Calculated properties

When Heusler MgNi2Sb is calculated with DFT (PBEsol) (remark: doubtful: differences from other cells or methods may come from unequal k-meshes, smearings or other settings), the arithmetic mean of the Voigt and Reuss shear moduli is 46.94 GPa, the Young's modulus (Voigt–Reuss–Hill average) is 125.5 GPa, the elastic constant C11 is 159.4 GPa, the elastic constant C12 is 112.7 GPa and the elastic constant C44 is 74.71 GPa.

When CaCN2 (R-3m) is calculated with DFT (PBEsol), the arithmetic mean of the Voigt and Reuss shear moduli is 19.07 GPa, the Young's modulus (Voigt–Reuss–Hill average) is 52.74 GPa, the elastic constant C11 is 103.9 GPa, the elastic constant C12 is 38.03 GPa and the elastic constant C13 is 56.87 GPa.

In experiments on MgAl2O4 (Fd-3m), the shear modulus is 106 GPa (294 K, impulse excitation of vibration), the Young's modulus is 260 GPa (spinel, typical, dense ceramic), the C11 is 282.9 GPa (spinel, 293 K), the C12 is 153.72 GPa (spinel, single crystal, 298 K), the C44 is 153 GPa (spinel, single crystal) and the Poisson's ratio is 0.27 (spinel, 293 K). We ran PET-OMat-S (machine-learned potential) on normal spinel MgAl2O4 and found that its arithmetic mean of the Voigt and Reuss shear moduli is 102.2 GPa, its Young's modulus (Voigt–Reuss–Hill average) is 257.7 GPa, its elastic constant C11 is 265.5 GPa, its elastic constant C12 is 137.3 GPa, its elastic constant C44 is 139.7 GPa and its polycrystalline Poisson's ratio ν (Hill average) is 0.261.

We ran GFN1-xTB (tight binding) on CuAu-ordered GaAlAs2 (P-4m2) and found that its arithmetic mean of the Voigt and Reuss shear moduli is 29.38 GPa, its Young's modulus (Voigt–Reuss–Hill average) is 76.09 GPa, its polycrystalline Poisson's ratio ν (Hill average) is 0.295, its Vickers hardness (empirical model) is 4.437 GPa, its speed of sound (longitudinal, polycrystalline) is 4.743 km/s and its aggregate shear-wave velocity V_S is 2.558 km/s.

We ran DFT (PBEsol) on SiGe (P-3m1) (uniaxially strained by +1.2% along [0001]) and found that its arithmetic mean of the Voigt and Reuss shear moduli is 52.86 GPa, its Young's modulus (Voigt–Reuss–Hill average) is 129.3 GPa, its elastic constant C11 is 157.9 GPa, its elastic constant C12 is 47.37 GPa, its elastic constant C13 is 28.37 GPa and its elastic constant C33 is 177.4 GPa.

When LaSc3As4 (Pm-3m) is calculated with optB88-vdW, the arithmetic mean of the Voigt and Reuss shear moduli is 49.18 GPa, the Young's modulus (Voigt–Reuss–Hill average) is 121.6 GPa, the Γ-point frequency of the computational cell's topmost phonon branch is 247.9 cm⁻¹, the mixing energy relative to ScAs and LaAs in the Fm-3m structure is 151.7 meV/atom, the polycrystalline Poisson's ratio ν (Hill average) is 0.236 and the speed of sound (longitudinal, polycrystalline) is 5.295 km/s.

When GaBAsSb (R3m) (biaxial ε_∥ = +0.8%, (0001) plane) is calculated with DFT (PBEsol), the arithmetic mean of the Voigt and Reuss shear moduli is 57.21 GPa, the Young's modulus (Voigt–Reuss–Hill average) is 138.0 GPa, the elastic constant C11 is 160.2 GPa, the elastic constant C12 is 37.08 GPa and the elastic constant C13 is 31.18 GPa.

Experiment gives unstrained GeTe (R3m) a shear modulus of 20 GPa (resonant ultrasound spectroscopy at room temperature), a Young's modulus of 50.9 GPa (resonant ultrasound spectroscopy at room temperature) and a longitudinal speed of sound of 3.3 km/s (polycrystal, resonant ultrasound spectroscopy). Experiment gives unstrained GeTe (rhombohedral, R3m) a Poisson's ratio of 0.25 (ceramic, 300 K, derived from ultrasonic sound velocities). We ran DFT (PBEsol) on α-GeTe (R3m) (biaxial ε_∥ = +3%, (11-20) plane) and found that its arithmetic mean of the Voigt and Reuss shear moduli is 24.95 GPa, its Young's modulus (Voigt–Reuss–Hill average) is 59.65 GPa, its E(ε) − E(0) is 12.94 meV/atom, its half-trace of the in-plane stress tensor (compression negative) is 2.407 GPa, its polycrystalline Poisson's ratio ν (Hill average) is 0.196 and its speed of sound (longitudinal, polycrystalline) is 3.296 km/s.